{"compound": "PtSnS4", "space_group": "C2/m", "system": "at 300 K", "method": "r2SCAN+rVV10", "κ_lat (a axis) [W/(m K)]": 3.7, "lattice thermal conductivity along the b axis [W/(m K)]": 45, "phonon thermal conductivity parallel to c [W/(m K)]": 36}
{"compound": "calcium ferrite-type MgAl2O4", "space_group": "Pnma", "system": "at T = 300 K", "observed": "MgAl2O4 (Fd-3m): thermal conductivity = 15 W/(m K) (ceramic); MgAl2O4 (spinel, Fd-3m): thermal conductivity = 15.1 W/(m K) (ceramic)", "method": "DFT-r2SCAN", "κ_lat (a axis) [W/(m K)]": 6.1, "lattice thermal conductivity along the b axis [W/(m K)]": 16, "phonon thermal conductivity parallel to c [W/(m K)]": 6.5}
{"compound": "orthorhombic PtSnS", "space_group": "Pca21", "system": "at T = 300 K", "method": "DFT-r2SCAN", "lattice thermal conductivity κL [W/(m K)]": 13, "isotopically pure κph [W/(m K)]": 14, "κph with boundary scattering for 100 nm grains [W/(m K)]": 6.5, "lattice thermal diffusivity [mm²/s]": 6.7, "constant-volume volumetric heat capacity ρc_v [MJ/(m³ K)]": 1.97, "heat-capacity-weighted relative anharmonic linewidth (% of phonon frequency)": 0.33}
{"compound": "monoclinic IrP2", "space_group": "P21/c", "system": "at T = 300 K", "method": "DFT-r2SCAN", "κ_lat (a axis) [W/(m K)]": 50, "lattice thermal conductivity along the b axis [W/(m K)]": 55, "phonon thermal conductivity parallel to c [W/(m K)]": 56}
{"compound": "monoclinic DyTaO4", "space_group": "P2/c", "system": "at T = 300 K", "method": "DFT-r2SCAN", "lattice thermal conductivity κL [W/(m K)]": 7.1, "isotopically pure κph [W/(m K)]": 7.1, "κph with boundary scattering for 100 nm grains [W/(m K)]": 4.8, "lattice thermal diffusivity [mm²/s]": 2.8, "constant-volume volumetric heat capacity ρc_v [MJ/(m³ K)]": 2.58, "heat-capacity-weighted relative anharmonic linewidth (% of phonon frequency)": 1.9}
{"compound": "triclinic CaCoP2O7", "space_group": "P-1", "system": "at T = 600 K", "method": "r2SCAN+U", "κ_lat (a axis) [W/(m K)]": 1.3, "lattice thermal conductivity along the b axis [W/(m K)]": 1.6, "phonon thermal conductivity parallel to c [W/(m K)]": 1.4}
{"compound": "1T-PtS2", "system": "at T = 300 K", "observed": "PtS2 (P-3m1): thermal conductivity = 85.6 W/(m K) (film, 4 nm, in the basal plane, 295 K, optothermal Raman)", "method": "r2SCAN+rVV10", "lattice thermal conductivity κL [W/(m K)]": 86, "isotopically pure κph [W/(m K)]": 88, "κph with boundary scattering for 100 nm grains [W/(m K)]": 29, "lattice thermal diffusivity [mm²/s]": 44, "constant-volume volumetric heat capacity ρc_v [MJ/(m³ K)]": 1.94, "heat-capacity-weighted relative anharmonic linewidth (% of phonon frequency)": 0.27}
{"compound": "trigonal Ba3CrNb2O9", "space_group": "P-3m1", "system": "at T = 300 K", "method": "r2SCAN+U", "remark": "metallic, and in good metals electrons carry most of the heat; the lattice part leaves out scattering by electrons, so may be too high", "lattice thermal conductivity κL [W/(m K)]": 9.5, "isotopically pure κph [W/(m K)]": 9.6, "κph with boundary scattering for 100 nm grains [W/(m K)]": 5.5, "lattice thermal diffusivity [mm²/s]": 3.8, "constant-volume volumetric heat capacity ρc_v [MJ/(m³ K)]": 2.54, "heat-capacity-weighted relative anharmonic linewidth (% of phonon frequency)": 1.6}